[SG4] Hf₃TaN (hafnium tantalum nitride) in Pm3̄m, No. 221: volume = 17.1 Å³ per atom
[PBEsol] Cu₂AlGaS₄ (copper aluminum gallium sulfide) in I4̄, No. 82: volume = 18.2 Å³ per atom
[MS0] ordered AlP₀.₆Sb₀.₄ in R3m, No. 160: volume = 24.0 Å³ per atom
[HSE12] SnSi3 in P-4m2: volume = 23.1 Å³ per atom
[SevenNet-l3i5 (machine-learned potential)] YLuNb2O8 in I-4: volume = 12.5 Å³ per atom
[r2SCAN+rVV10] NbMoSe₃Te in P3m1, No. 156: volume = 22.7 Å³ per atom
[optB88-vdW] MoTiSiGe₃ in C2, No. 5, -1.5% biaxial strain in the (010) plane: volume = 15.6 Å³ per atom
[MACE-MPA-0 (machine-learned potential)] ordered Cd₀.₂₅Zn₀.₇₅Te in P4̄m2, No. 115: volume = 31.5 Å³ per atom
[PBEsol] D022 NbAl3 in I4/mmm: volume = 15.7 Å³ per atom
[PBEsol] K₂ScInCl₆ (potassium scandium indium chloride) in R3̄, No. 148: volume = 30.0 Å³ per atom
[PET-MAD-S 1.6 (machine-learned potential)] AgGa₃As₂Se₂ in P4̄m2, No. 115: volume = 23.9 Å³ per atom
[LDA] AgInGa₄S₄Se₄ in P4̄2m, No. 111: volume = 22.6 Å³ per atom
[PET-OMAD-S (machine-learned potential)] LaGaSe₂ (lanthanum gallium selenide) in P2₁, No. 4, at 4 GPa: volume = 22.6 Å³ per atom
[PBEsol] lanthanum fluoride sulfide (LaSF) in R3̄m, No. 166: volume = 22.5 Å³ per atom [expt.: LaSF (P4/nmm): volume = 19.09 Å³/atom (diffraction)]
[PET-MAD-S 1.6 (machine-learned potential)] RbLi₂SbBr₆ in R3̄, No. 148, +0.8% biaxial strain in the (0001) plane: volume = 34.7 Å³ per atom
[optPBE-vdW] MnCo₂AuN (manganese cobalt gold nitride) in P4/mmm, No. 123: volume = 11.8 Å³ per atom
[LDA] La3N2 in R-3m: volume = 21.6 Å³ per atom
[PET-MAD-S 1.6+D3(BJ) (machine-learned potential)] Fr2TlGaCl6 in Fm-3m: volume = 30.9 Å³ per atom
[PBEsol] MgZn₅Te₆ (magnesium zinc telluride) in P3̄1m, No. 162: volume = 23.4 Å³ per atom
[rev-vdW-DF2] Hf2TaSe4Te2 in C2/m: volume = 26.4 Å³ per atom
[MACE-MPA-0+D3(BJ) (machine-learned potential)] ScYAl₂N₄ (scandium yttrium aluminum nitride) in P2/m, No. 10: volume = 10.5 Å³ per atom
[PBEsol] AlGa2PAs2 in I-4m2: volume = 21.8 Å³ per atom
[r2SCAN] δ-AuSn in P63/mmc: volume = 23.0 Å³ per atom [expt.: volume = 22.35 Å³/atom (diffraction)]
[PET-OMAD-S (machine-learned potential)] Ba₅Sb₄ (barium antimonide) in Cmce, No. 64: volume = 39.6 Å³ per atom
[PBEsol] ScPdAu4 in C2/m: volume = 16.8 Å³ per atom
[r2SCAN] WCu₄ intermetallic in I4/mmm, No. 139: volume = 12.4 Å³ per atom
[r2SCAN] In₂Ga₂AsSb₃ in P3m1, No. 156: volume = 30.5 Å³ per atom
[r2SCAN] Ba₂Sr₃LaCa₆ intermetallic in I4mm, No. 107: volume = 49.1 Å³ per atom
[PBEsol] carbon dioxide (CO₂) in C222₁, No. 20: volume = 7.9 Å³ per atom [expt.: CO2 (Pa-3): volume = 14.82 Å³/atom (150 K, diffraction)]
[CAM-B3LYP] cubic antiperovskite Ca₃SnO: volume = 22.3 Å³ per atom [expt.: volume = 22.59 Å³/atom (diffraction)]
[PET-OMat-S (machine-learned potential)] Zn₃SSe₂ in Immm, No. 71: volume = 18.5 Å³ per atom
[LDA] InP in P4/nmm: volume = 21.0 Å³ per atom [expt.: InP (F-43m): volume = 25.03 Å³/atom (diffraction)]